ordered CaMg1.75Zn0.25 (space group Amm2); MACE-MPA-0 (machine-learned potential); lowest optical phonon frequency at Γ (imaginary shown as negative): 58.31 cm^-1
CoNa2SiO4 (space group C2/m); PET-OMat-S (machine-learned potential) (remark: without LO-TO splitting); ω_max(Γ): 639 cm^-1
fcc Ni; r²SCAN; V/N: 11 A^3/atom; vs experimental value: volume 10.94 Å³/atom (293 K, diffraction)
InGa2ScN4 (indium gallium scandium nitride) (space group P-42m); PBE; E_form: -0.6 eV/atom
TaSbS5 (space group Amm2); vdW-DF-cx; E_form: -0.4 eV/atom
Mo2W2S3Se5 (space group Cm), -1% biaxial strain parallel to (100); PET-OMat-S+D3(BJ) (machine-learned potential); V/N: 19 A^3/atom
Al2NP (space group P3m1), under 15 GPa; r²SCAN; V/N: 14 A^3/atom
ordered Mg0.5Zn0.5Se (space group P3m1), under uniaxial strain of +2.25% in the [11-20] direction; PBE; static k value: 9
Bi4PO4I (space group C2/m), +1.5% biaxial strain in the (001) plane; PBEsol (remark: doubtful: the gap is so narrow that the bands may be inverted); harmonic average of the effective mass of holes over crystal directions: 0.656 m_0
In2AlN3 (indium aluminum nitride) (space group P3m1), +2% biaxial strain parallel to (0001); HSE06@PBE; computed smallest direct gap: 1.229 eV
InAlP2 (space group P-4m2), -1% uniaxial strain along [001]; PBEsol; lowest optical phonon frequency at Γ (imaginary shown as negative): 95.90 cm^-1; average electronic part of the relative permittivity: 9.536
ordered Si0.5Ge0.5 (space group Pmna); HSE06; computed smallest direct gap: 1.184 eV
tetragonal rutile SnO2; PET-MAD-S 1.6 (machine-learned potential) (remark: without LO-TO splitting); ω_max(Γ): 760 cm^-1; vs experimental value: highest zone-centre phonon 776 cm⁻¹ (rutile, single crystal, B2g, Raman)
Li3Co2TaO6 (space group C2/m); PBEsol; mean Ta-site bond distance (CN = 6): 2.006 Å
HfZr3Au6In6 (space group I-42m), -1.6% biaxial strain in the (001) plane; r²SCAN (remark: doubtful); E(ε) − E(0): 5.461 meV/atom
Ag2NiO2 (silver nickel oxide) (space group R-3m); PBEsol; net magnetic moment μ: 0.1 μB/atom
ReVSe2S2, 2D sheet, +0.5% in-plane uniaxial strain perpendicular to the shortest lattice vector; PBE; a: 3.195 Å; b-axis lattice constant: 5.577 Å; mean nearest-neighbor separation: 2.401 Å; z_max − z_min of the atomic positions: 3.371 Å; minimum first-shell distance around S: 2.345 Å; maximum first-shell S–neighbour separation r_max: 2.381 Å
hexagonal La2O3 (space group P-3m1), +2.25% biaxial strain in the (0001) plane; PBEsol; a: 3.992 Å; unit cell dimension c: 5.858 Å; ρ_calc: 6.690 g/cm³; mean nearest-neighbor separation: 2.448 Å; minimum first-shell distance around La: 2.381 Å; maximum first-shell La–neighbour separation r_max: 2.712 Å; vs experimental value: unstrained La2O3 (hexagonal, P-3m1): a = 3.94, c = 6.13 Å, density 6.565 g/cm³
ordered Ta0.5Nb0.5P (space group Pm); r²SCAN; DOS near E_F (about ±0.4 eV): 0.443 states/eV per atom
rock-salt LaAs (space group Fm-3m), at 2 GPa; PBE; V/N: 29 A^3/atom; vs experimental value: LaAs (Fm-3m) at ambient pressure: volume 28.72 Å³/atom (diffraction)
CuSbCl4 (space group C2/m); PBE+D3(BJ); E_form: -0.7 eV/atom
AlInPAs (space group R3m), +2% biaxial strain parallel to (0001); PET-OMat-S (machine-learned potential); lowest optical phonon frequency at Γ (imaginary shown as negative): 65.92 cm^-1
InScSe3 (indium scandium selenide), 2D sheet; r2SCAN+SOC (remark: doubtful); ionisation energy: 6.2 eV
Au4AgIn2Sn intermetallic (space group Pmm2); PBE; E_form: -0.1 eV/atom
ordered Ge0.25Si0.75 (space group R3m), under 1 GPa; Tersoff (force field); lowest optical phonon frequency at Γ (imaginary shown as negative): 144.1 cm^-1
MoS2, sheet, -1% uniaxial strain along a shortest lattice vector; GFN1-xTB (tight binding); E(ε) − E(0): 0.779 meV/atom; uniaxial stress (tension positive): -0.816 N/m
SnSe (tin selenide), 2D sheet, both in-plane lattice constants changed by +1.2%; HSE06@PBE; electron affinity χ: 3.3 eV
YPb3 intermetallic (space group Pm-3m); RPBE (remark: without LO-TO splitting); ω_max(Γ): 110 cm^-1
LiZnPSe4 (space group I-4), on the lattice of LiZnPS4; PBEsol; electron effective mass: 0.67 m_0
ordered Ge0.2Si0.8C (space group I-4m2); LDA (remark: doubtful); electron effective mass: 0.30 m_0
MgSr2B2O6 (space group C2/m), -0.75% biaxial strain parallel to (010); WC; electron effective mass: 0.48 m_0
Sr5Cr5Si6 (strontium chromium silicide) (space group Cm); PBEsol; ρ_calc: 3.786 g/cm³; mean nearest-neighbor separation: 2.454 Å; a: 10.88 Å; b-axis lattice constant: 10.65 Å; unit cell dimension c: 7.542 Å; interaxial angle β in the conventional cell: 119.6 °